Calculated properties

compound  symmetry  system  theory  result  expt.
Ag2SbS3  Immm  121Sb Mössbauer spectrum  DFT-r2SCAN  δIS (Sb, rel. to InSb) -5.48 mm/s; Sb Mössbauer quadrupole coupling constant e²qQ 0.42 mm/s; Vzz at the Sb nucleus -0.95 ×10²¹ V/m²; Sb quadrupolar asymmetry parameter ηQ 0.75  -
rhombohedral Ba8PdPt3  R-3m  -  r2SCAN+rVV10  density of states at the Fermi level with spin-orbit coupling 0.45 per eV per atom  -
tetragonal Ru3Pt5  P4/mmm  -  DFT-r2SCAN  mean Bader effective charge QB of Ru 0.39 e; mean Bader effective charge QB of Pt -0.23 e  -
trigonal WMo3Te2Se4S2  P3m1  -  r2SCAN+rVV10  absorptive part of the interband relative permittivity at 3 eV 15; absorptive part of the interband relative permittivity at 5 eV 14  -
orthorhombic Sc6Ir5Al  Immm  -  DFT-r2SCAN  Re(ε) at 633 nm -6.4; ε″(633 nm) 11  -
tetragonal Ru2GaSn  P4/mmm  -  DFT-r2SCAN  density of states at the Fermi level with spin-orbit coupling 0.36 per eV per atom  -
orthorhombic Gd2YMg3AgAu2  Amm2  -  DFT-r2SCAN  ρλ along the worst axis 31.7 ×10⁻¹⁶ Ω m²  -
monoclinic Li3SbO4  P2/c  -  DFT-r2SCAN  cell volume per atom 9.4 A^3/atom  volume 9.49 Å³/atom (293 K, diffraction)
C10H8ClN3O2  P-1  -  r2SCAN+rVV10  cell volume per atom 10.6 A^3/atom  volume 11.29 Å³/atom (294 K, diffraction)
BaSn2VF8  P-1  -  r2SCAN+U  computed hydrostatic deformation potential of the lowest direct gap (dE/d ln V) 1.52 eV; d ln μ/d ln V of the magnetic moment μ 0.00; bulk modulus (K) 30.1 GPa  -
Ru2Zn6Ga  C2/m  -  DFT-r2SCAN  Ru 4d partial density of states at the Fermi level per eV per Ru atom 0.67; Zn 3d partial density of states at the Fermi level per eV per Zn atom 0.007; Ga 4s partial density of states at the Fermi level per eV per Ga atom 0.022; Ga 4p partial density of states at the Fermi level per eV per Ga atom 0.18  -
monoclinic HfTeSe4  C2/m  -  r2SCAN+rVV10  energy above the hull (EAH) 31 meV atom⁻¹; atomization energy per atom 4.09 eV atom⁻¹; calculated density 6.44 g/cm³; SOC-corrected formation energy -0.749 eV atom⁻¹  -